Calculated properties

mBJ predicts that a neutral vacancy on the Sb sublattice in ordered AlAs0.5Sb0.5 (space group P3m1) (periodic cell with 36 atoms) has a theoretical largest spacing between adjacent energy levels near the Fermi level of 0.620 eV and a theoretical energy of the lowest unoccupied state relative to the highest occupied state of 0.000 eV.
DFT (PBEsol) predicts that Pt3S2Se4 (space group C2/m) has a shortest interatomic distance of 2.398 Å.
HSE06@PBE predicts that a Ga2AlSbAs2(100) slab (space group I-4m2) (slab thickness = 8.2 Å) has a theoretical E_gap of 1.38 eV.
DFT (PBEsol) predicts that an atomically thin sheet of TaSnS4 (remark: doubtful) has a density of states within about 0.4 eV of the Fermi energy of 0.305 states/eV per atom.
DFT (PBE) predicts that C substituting for N (site 2 of 2) in β-Ge3N4 (space group P63/m) (1 in 16) has a total spin moment per cell of 1 Bohr magnetons and a largest single-site spin moment (m_max) of 0.380 Bohr magnetons.
DFT (PBEsol) predicts that a Pb-on-Lu substitution in LuScB2S6 (space group R-3) (1/4 substitution) (remark: doubtful) has a total spin moment per cell of 0.496 Bohr magnetons and a largest single-site spin moment (m_max) of 0.056 Bohr magnetons.
GW (G0W0 from PBE) gives ordered In0.5Ga0.5P0.5As0.5 (space group Pmn21) a theoretical E_gap of 0.85 eV.
DFT (PBE) predicts that rock-salt LiCl (space group Fm-3m) has a highest Gamma-point phonon wavenumber of the calculated cell of 210.6 cm⁻¹.
In the lab, NaC (I41/acd) shows a = 6.743, c = 12.674 Å (diffraction) and a density of 1.575 g/cm³ (288 K). DFT (PBEsol) predicts that disodium acetylide (space group I41/acd) has a lattice parameter a of 6.718 Å, a unit-cell edge length c of 12.50 Å, a crystallographic density D_x of 1.649 g/cm³, a mean nearest-neighbor separation of 1.927 Å and a shortest interatomic distance of 1.262 Å.
PET-MAD-S 1.6+D3(BJ) (machine-learned potential) gives ordered Hf0.75Zr0.25SiS (space group I4mm) a Voigt–Reuss–Hill shear modulus of 91.92 GPa, an E_Hill of 225.0 GPa, a highest Gamma-point phonon wavenumber of the calculated cell of 400.7 cm⁻¹, an energy of mixing ΔE_mix (reference states: ZrSiS and HfSiS, both in space group P4/nmm) of -0.967 meV per atom, a ν (Hill average) of 0.224 and a longitudinal sound velocity v_l (polycrystalline) of 5.947 km/s.
PET-MAD-S 1.6 (machine-learned potential) gives the (11-20) surface of CdZnSe2 (space group P3m1) (4.1 Å film) a γ_surf of 0.29 J m-2.
DFT (PBEsol) predicts that the (110) surface of ScVGe4 (space group F222) (4.3 Å film) has a density of states within about 0.2 eV of the Fermi energy of 0.633 states/eV per atom.